Computed values

We ran DFT (PBEsol) on Ba2AsVN4 (P4mm) and found that its volume is 15.5 Å³/atom. When tetragonal PdSc₂Sb₃ (P-4m2, no. 115) (under biaxial strain of -1.5% in the (001) plane) is calculated with DFT (r2SCAN), the strain normal to the (001) plane is 1.386 %. We ran rVV10 on monoclinic Bi₃InSTe₅ (Cm, no. 8) and found that its lowest optical phonon at the zone centre (negative if imaginary) is 28.57 cm⁻¹. We ran DFT (PBEsol) on Ta2Co3NiSi6 (R3m) and found that its formation energy is -0.43 eV/atom. When LiTiCoSn (F-43m) is calculated with PET-OMat-S (machine-learned potential) (remark: without LO-TO splitting), the highest zone-center phonon frequency is 434 cm-1. We ran DFT (LDA) on monoclinic LiKCsSb (P2₁/m, no. 11) (cell parameters taken from CsRbLiSb) and found that its theoretical smallest direct gap is 0.969 eV. When orthorhombic Ni₃Pt₂Rh₃Fe₈ (Amm2, no. 38) is calculated with SevenNet-0 (machine-learned potential) (remark: doubtful: it relaxed to a cell whose proportions differ from the given one's by over 8%), the formation energy is -0.08 eV/atom. We ran Hartree-Fock on rhombohedral Hg₂Cd₅Te₇ (R3m, no. 160) and found that its theoretical smallest direct gap is 6.383 eV. We ran DFT (r2SCAN) on monoclinic Al₇NiRh₂Pt₄ (C2/m, no. 12) and found that its volume is 13.8 Å³/atom. When SrCu3InO4 (Ama2) is calculated with DFT (r2SCAN), the volume is 13.5 Å³/atom. When tetragonal titanium orthosilicate (I4₁/a, no. 88) is calculated with revTPSS, the theoretical band gap is 2.62 eV. We ran DFT (r2SCAN) on Co3Pt2PdNi2 (Pmmm) (-1.2% uniaxial strain along [001]) and found that its net magnetic moment is 1.10 μB/atom. When orthorhombic ordered Sr₀.₅Ca₀.₅Y₂O₄ (Amm2, no. 38) (under biaxial strain of +2.4% in the (001) plane) is calculated with DFT (PBEsol), the volume is 14.7 Å³/atom. We ran optB88-vdW on tetragonal AuAgRh₂Ba₄N₂ (I4/mmm, no. 139) and found that its density of states within about 0.4 eV of the Fermi level is 0.424 states/eV per atom. When monoclinic ordered MgS₀.₂₅Se₀.₅Te₀.₂₅ (C2, no. 5) is calculated with evGW@r²SCAN, the theoretical band gap is 4.10 eV. We ran PET-OMat-S (machine-learned potential) on trigonal Al₆Cu₂AgCo (P3m1, no. 156) (remark: without LO-TO splitting) and found that its highest zone-center phonon frequency is 352 cm-1. We ran PET-MAD-S 1.6+D3(BJ) (machine-learned potential) on triclinic C₁₀H₈Br₂Cl₂N₂Pt (P-1, no. 2) (4 GPa) and found that its volume is 10.8 Å³/atom. As measured, C10H8Br2Cl2N2Pt (P-1) at ambient pressure has a volume of 13.07 Å³/atom (150 K, diffraction). When a nanosheet of AlScCl₆ is calculated with DFT (PBEsol), the electron affinity is 4.16 eV. We ran PBE0 on orthorhombic TiAg₂Rb₂Se₄ (C222, no. 21) and found that its theoretical band gap is 2.92 eV. When Eu2AgAuAs2 (P-6m2) is calculated with DFT (PBEsol), the volume is 22.4 Å³/atom. We ran DFT (PBEsol) on tetragonal Fe₃RuTi₄ (I4/mmm, no. 139) (2 GPa) (remark: doubtful: the average over energy may be far from the value at the Fermi level itself, and can even change the other way) and found that its density of states within about 0.4 eV of the Fermi level is 0.462 states/eV per atom. We ran WC on UPb2 (Cmmm) and found that its net magnetic moment is 0.90 μB/atom. We ran rVV10 on orthorhombic Si₂C₃ (Imma, no. 74) (under biaxial strain of +2.4% in the (010) plane) and found that its volume is 12.0 Å³/atom. When tetragonal CuPt₄CoRu₂ (P4/mmm, no. 123) is calculated with DFT (r2SCAN), the net magnetic moment is 0.78 μB/atom.